{"formula": "HfZrTaNbSn2", "sg": "C2", "xc": "PET-OMAD-S (machine-learned potential)", "volume [Å³/atom]": 20.6}
{"formula": "Hf4C2AsS", "sg": "P-6m2", "xc": "revTPSS", "volume [Å³/atom]": 15.1}
{"formula": "CoGaGe", "sg": "P4/nmm", "case": "-1.2% biaxial strain in the (001) plane", "xc": "MACE-MPA-0 (machine-learned potential)", "volume [Å³/atom]": 14.1}
{"formula": "Zn5Mn2Sb", "sg": "I4mm", "xc": "r2SCAN meta-GGA", "remark": "not the ground state", "volume [Å³/atom]": 16.4}
{"formula": "Nb5MnRh4", "sg": "P4/mmm", "xc": "GGA-PBEsol", "volume [Å³/atom]": 15.1}
{"formula": "Ce2MoO6", "sg": "I-42m", "xc": "GGA-PBEsol", "volume [Å³/atom]": 15.1}
{"formula": "Sn5OTe4", "sg": "R-3m", "xc": "MACE-MPA-0 (machine-learned potential)", "volume [Å³/atom]": 28.8}
{"formula": "Pb2SeTe", "sg": "Pmn2_1", "xc": "vdW-DF-cx", "volume [Å³/atom]": 32.0}
{"formula": "Sc6Ni2Ru3", "sg": "Immm", "xc": "SevenNet-l3i5 (machine-learned potential)", "volume [Å³/atom]": 17.8}
{"formula": "Ge7Se6Te", "sg": "C2/m", "case": "at 1.5 GPa", "xc": "GGA-PBEsol", "volume [Å³/atom]": 21.6}
{"formula": "BaCrS2", "sg": "P4/nmm", "xc": "MACE-MPA-0 (machine-learned potential)", "volume [Å³/atom]": 24.7}
{"formula": "beta-tungsten monoboride", "sg": "Cmcm", "case": "-1.2% biaxial strain in the (001) plane", "experimental value": "unstrained WB (I41/amd): volume 10.27 Å³/atom (diffraction)", "xc": "HSE03", "volume [Å³/atom]": 10.1}
{"formula": "BAl6P2As5", "sg": "Imm2", "case": "+0.5% biaxial strain in the (001) plane", "xc": "r2SCAN meta-GGA", "volume [Å³/atom]": 20.9}
{"formula": "CuCd2AlTe4", "sg": "I-42m", "xc": "GGA-PBEsol", "volume [Å³/atom]": 30.4}
{"formula": "Fe2Ir", "sg": "C2/m", "xc": "GGA-PBEsol", "volume [Å³/atom]": 12.1}
{"formula": "Al2SSe2", "sg": "P-3m1", "xc": "r2SCAN+D3(BJ)", "volume [Å³/atom]": 20.5}